HSE06 predicts that the (100) surface of HfAg3 [P4/nmm] (8.0 Å film) (remark: doubtful: it includes the strain energy of another functional's geometry) has a surface energy σ of 1.32 J/m^2.
MS-PBEl gives Pd2Au [I4/mmm] a density of states N(E) averaged over approximately E_F ± 0.4 eV of 1.221 states/eV per atom.
vdW-DF2 predicts that D019 WIr3 [P63/mmc] has a mean atomic volume of 15.9 Å3/atom. Measurements on it find a volume of 14.35 Å³/atom (diffraction).
HSE06 gives BaSrW2O8 [I-4m2] an enthalpy of formation of -2.65 eV/atom.
BEEF-vdW predicts that a (1 0 0) slab of In4GeS3 [I4/mmm] (11.2 Å thick film) (remark: doubtful: it includes the strain energy of another functional's geometry) has a surface energy σ of 0.27 J/m^2.
PBEsol gives the (010) surface of Sr2Bi2O2S3 [C2/m] (5.9 Å film) a surface energy σ of 0.91 J/m^2.
PBEsol gives a (1 0 0) slab of BaGaSbF [P4/nmm] (9.6 Å thick film) a theoretical bandgap of 0.30 eV.
PET-OMat-S+D3(BJ) (machine-learned potential) gives a Hg_Al center (site 6 of 6) in ordered AlP0.875As0.125 [Amm2] (sublattice concentration 1/16) an energy of substitution of 2.12 eV.